DFT results

[GGA-PBEsol] AgI4Sc (I-4), at 3 GPa: frequency of the lowest Γ-point optical mode (negative values denote imaginary frequencies) = 32.87 cm^-1, mean clamped-ion dielectric constant = 5.934, isotropically averaged refractive index n(λ → ∞) = 2.436, birefringence (ne − no) = -0.041
[PET-OMat-S (machine-learned potential)] Mg4SnSiO8 (F-43m): average volume per atom = 11 Å3/atom
[DFT-LDA] scandium(III) phosphate (P2/c): hole effective mass mh* harmonically averaged over directions = 1.903 m_0
[r²SCAN] AuCd5 (P-62m): density ρ = 10.44 g/cm^3, average nearest-neighbor distance = 2.987 angstrom, lattice parameter a = 5.383 angstrom, cell parameter along the c axis = 4.812 angstrom, average nearest-neighbor distance at the 12-coordinate Cd site = 3.058 angstrom
[r2SCAN+D3(BJ)] CdIn4P4Se (R3m): formation energy from the elements = -0.4 eV per atom
[OFR2] SrNiSiN (P4/nmm), on the lattice of SrNiGeN (remark: doubtful): DOS within ~0.2 eV of EF = 0.318 states/eV per atom
[r2SCAN+D3(BJ)] SnTe4Zn2 (I-4) (remark: without LO-TO splitting): top zone-centre optical mode = 200 cm^-1
[GGA-PBEsol] NiAs-type aluminium arsenide (P6_3/mmc), +1% uniaxial strain along [0001]: calculated bandgap = 0.0 eV [lab value: unstrained AlAs (F-43m): band gap = 2.16 eV (298 K)]
[r²SCAN] WC-type niobium(III) nitride (P-6m2), +4.5% shear strain between [11-20] and [1-100] (remark: doubtful): isotropically averaged Drude plasma energy = 1.613 eV [lab value: NbN (Fm-3m): plasma energy = 9.15 eV (film, Drude-Lorentz fit to a published dielectric function)]
[rVV10] SeTeZr (P-3m1) (remark: without LO-TO splitting): top zone-centre optical mode = 230 cm^-1
[HSE] germanium ditelluride (P4_12_12): density ρ = 5.140 g/cm^3, average nearest-neighbor distance = 2.579 angstrom, lattice parameter a = 6.684 angstrom, cell parameter along the c axis = 9.481 angstrom, average nearest-neighbor distance at the 2-coordinate Te site = 2.602 angstrom
[DFT-LDA] N2SrTi (P4/nmm): calculated direct band gap = 0.740 eV [lab value: band gap = 1.63 eV (polycrystal, optical absorption edge)]
[GGA-PBEsol] Mg2N2Zn (I4/mmm), +2% uniaxial strain along [100]: frequency of the lowest Γ-point optical mode (negative values denote imaginary frequencies) = 159.1 cm^-1, average κL at 300 K = 14.02 W/m·K, lattice thermal conductivity perpendicular to the c axis at 300 K = 12.17 W/m·K, c-axis phonon thermal conductivity κph at T = 300 K = 17.73 W/m·K, κl,avg (300 K, no isotope scattering) = 14.86 W/m·K
[HSE] PbSi5 (C2/m), +2.4% biaxial strain in the (001) plane: average volume per atom = 24 Å3/atom
[r²SCAN] CoGaIrZn (F-43m): average volume per atom = 13 Å3/atom
[GGA-PBEsol] SSr3Te2 (C2/m): mean clamped-ion dielectric constant = 5.894, isotropically averaged refractive index n(λ → ∞) = 2.428
[vdW-DF2] molybdenum monocarbide (Cmcm): frequency of the lowest Γ-point optical mode (negative values denote imaginary frequencies) = 113.9 cm^-1
[GGA-PBEsol] BP (Fm-3m): DOS within ~0.2 eV of EF = 0.376 states/eV per atom, ⟨vF⟩ = 10.93 10⁵ m/s
[MACE-MPA-0 (machine-learned potential)] Cl2Ge2La2OS3 (Pm): formation energy from the elements = -1.7 eV per atom
[PET-MAD-S 1.6 (machine-learned potential)] Si2W3 (P4/mbm): formation energy from the elements = 0.0 eV per atom
[HSE] ordered Zn0.5Mg0.5Se0.25Te0.75 (R3m): formation energy from the elements = -0.9 eV per atom
[r²SCAN] chalcopyrite CdSb2Sn: B0 = 43 GPa
[rev-vdW-DF2] CN2Nb2Ti (I4/mmm): DOS within ~0.2 eV of EF = 0.357 states/eV per atom
[PBEsol+D3] ordered Na0.5Li1.5Te (P-4m2) (remark: without LO-TO splitting): top zone-centre optical mode = 371 cm^-1